compound, space group, experiment, method, cell volume per atom [A^3/atom]
IrCrKAs2, I-4m2, -, r²SCAN, 22
LiBF4 (lithium borofluoride), I-42m, "LiBF4 (P3121): volume = 12.67 Å³/atom (200 K, diffraction)", r²SCAN, 10
Ni2LiSbO6, R3, -, r²SCAN, 10
LaNiAc2O6, P2/m, -, r²SCAN, 16
Ga2MgTe2Br2, P3m1, -, r2SCAN+rVV10, 29
NaGeO5P, Pna21, -, r²SCAN, 12
FeCuSiO4, I-4, -, r2SCAN+rVV10, 12
pentahydrite (MgSO4·5H2O), -, -, r2SCAN+rVV10, 8
Zn2NBr, Pna21, -, HSE06, 18
T2-phase Nb5GeB2, -, -, r²SCAN, 14
AgSbTe2, Fd-3m, "AgSbTe2 (P4/mmm): volume = 27.91 Å³/atom (293 K, diffraction)", r2SCAN+rVV10, 28
Hg9O6Br2, P-1, -, r2SCAN+D4, 20
RbBiSi2O6, C2, -, r²SCAN, 17
Fe7K2O11, P1, -, r2SCAN+U, 15
ZnGaSbTe, R3m, -, r2SCAN+rVV10, 28
CoBa2O4, P21/c, "volume = 16.64 Å³/atom (293 K, diffraction)", r2SCAN+U, 17
SnAgBr3, R3c, -, r2SCAN+rVV10, 31
Pd5BaGe3, Cmcm, -, r²SCAN, 19
RhGdF6, R-3, -, r2SCAN+rVV10, 14
V2HfS4, P2/m, -, r²SCAN, 18
Ga2PtNi4Li3, R-3m, -, r²SCAN, 11
TaCsBr2Cl4, C2/c, -, r2SCAN+rVV10, 30
MgAlO5P, C2/c, -, r²SCAN, 10
InMg2LiTe4, I-42m, -, r2SCAN+rVV10, 33